DFT results

PBE predicts that Na₂OSb₂Ti₂ [I4/mmm] (biaxial ε∥ = +3.6%, (110) plane) has a volume of 21.7 Å³ per atom. As measured, unstrained Na2OSb2Ti2 (I4/mmm) has a volume of 20.40 Å³/atom (diffraction).

LDA predicts that an ultrathin sheet of Ge₂SSe (uniaxial Δa/a0 = +2%, with a the shortest lattice vector) has a lowest optical phonon at the zone centre (negative if imaginary) of 67.57 cm⁻¹.

LDA gives Pb₂SSe [Amm2] (remark: without LO-TO splitting) a top optical phonon of 204 cm⁻¹.

PBEsol gives chromite (Cr₂FeO₄) (+1% axial strain in the [110] direction) (remark: doubtful) a density of states within about 0.4 eV of the Fermi level of 0.451 states/eV per atom and a spin polarisation near the Fermi level of 86.17 %.

r²SCAN gives Bi₂In₂Li₃ [C2/m] a density of states within about 0.2 eV of the Fermi level of 0.271 states/eV per atom.

SCAN predicts that α-quartz O₂Si [P3₂21] (biaxial ε∥ = +1.6%, (0001) plane) (remark: doubtful: it includes the strain energy of another functional's geometry) has an energy relative to the unstrained cell of -1.570 meV/atom.

PBE gives Fe₂HfV [Fm3̄m] a net moment of 0.24 μB per atom.

r²SCAN predicts that AuAg9In2 [Cmmm] (-1.6% uniaxial strain along [100]) has a volume of 17.9 Å³ per atom.

PBE predicts that calcite-type BO₃Sc [R3̄c] (at 3 GPa) has a static permittivity of 14.4.

rev-vdW-DF2 gives ScB2N3 [Cmcm] an energy of formation of -0.97 eV per atom.

PET-OMat-S (machine-learned potential) gives C₅Hf₃W₃ [Cm] (biaxial ε∥ = +1.5%, (001) plane) a volume of 12.5 Å³ per atom.

SevenNet-0 (machine-learned potential) predicts that HfMgSe₄Zn [C2/m] (remark: without LO-TO splitting) has a top optical phonon of 326 cm⁻¹.